According to rSCAN, the Al₂AsP(11-20) surface (P3m1) (7.8 Å slab) has an ionization energy of 5.97 eV.
According to DFT-PBEsol, Ta6CN2 (P-31m) has a density of states within about 0.4 eV of the Fermi level of 0.328 states/eV per atom.
According to SevenNet-l3i5 (machine-learned potential), Na₂TaNbO₆ (R3) has a bulk modulus of 109 GPa.
According to MACE-MPA-0 (machine-learned potential), zinc blende ZnS (F-43m) has a highest zone-centre vibration of the computed cell of 301.9 cm⁻¹.
According to PW91, SiGe (R-3m) has a volume of 22.1 Å³/atom.
At the DFT-PBE level, Cu₄OSe (P-43m) shows a calculated smallest direct gap of 1.163 eV.
According to PET-MAD-S 1.6 (machine-learned potential), a neutral Al-on-Ca antisite in C15 CaAl₂ (supercell of 24 atoms, under aluminum-rich conditions) has a defect formation energy of 0.71 eV.
At the PBEsol0 level, BaSrZr₂O₆ (Pmn2₁) shows a calculated band gap of 5.73 eV.
According to DFT-PBEsol, the (110) surface of ZrGeTe4 (Cmc21) (3.8 Å film) has an electron affinity of 3.98 eV.
Measurements on undoped AlSb (zincblende, F-43m) find a band gap of 1.63 eV. At the HSE06@PBE level, a neutral Sb-on-Al antisite in AlSb (F-43m) (32-atom host supercell) shows a calculated widest gap near the Fermi level of 0.674 eV and a calculated gap between filled and empty levels of 0.674 eV.
At the DFT-r2SCAN level, a Te atom occupying a P lattice site (9-fold site) in LiCo₆P₄ (P-6m2) (Te doping level: 25%) shows a density of states within about 0.4 eV of the Fermi level of 0.616 states/eV per atom.
At the PW91 level, a Ca atom occupying an Y lattice site in a sheet of YInSSe₂ (Ca doping level: 25%) (remark: doubtful: the moment doesn't fit the electron count, so bands are partly filled on this k-mesh) shows a calculated widest gap near the Fermi level of 1.476 eV and a calculated gap between filled and empty levels of 0.000 eV.
At the DFT-PBE level, Ni₄AgCuSb₂ (P4/mmm) shows a calculated band gap of 0.00 eV.
According to DFT-r2SCAN, the tetragonal GeAs(100) surface (5.6 Å slab) has a work function of 4.97 eV.
At the DFT-PBEsol level, Se substituting for N (next to 6 Ti) in Hf2Ti3N5 (Immm) (10% Se) shows a density of states within about 0.4 eV of the Fermi level of 0.390 states/eV per atom.
At the PET-OMat-S+D3(BJ) (machine-learned potential) level, SnSb₂Se₂Te₂ (R3m) shows an elastic constant C44 of 26.43 GPa.
Experiment gives HfO2 (monoclinic, P21/c) a formation enthalpy of -1144.7 kJ/mol (298 K). At the MACE-MPA-0 (machine-learned potential) level, HfO₂ (Pca2₁) shows an energy of formation of -3.71 eV/atom.
At the DFT-r2SCAN level, PdZn₃ (P-6m2) shows a density of states within about 0.4 eV of the Fermi level of 0.347 states/eV per atom.
According to DFT-PBE, the (100) surface of WGeSn (C2/m) (17.3 Å film) has a calculated band gap of 0.00 eV.
In experiments on IrSi (Pnma), the work function is 5.08 eV (photoemission in UHV). At the DFT (LDA) level, the orthorhombic IrSi(001) surface (12.6 Å slab) shows a work function of 4.93 eV.
At the DFT-PBEsol level, Ta2NbSi6 (C222) (remark: without LO-TO splitting) shows a top optical phonon of 408 cm-1.
At the HSE06@PBE level, Mg₃CdZn₂O₆ (P1) shows a calculated band gap of 3.16 eV.
According to DFT-r2SCAN, Y₂CoAgSb₂ (R3m) has a calculated widest gap near the Fermi level of 0.557 eV and a calculated gap between filled and empty levels of 0.557 eV.
According to DFT-HSE06, Ti₂SnO₆ (C222) has a calculated band gap of 5.18 eV.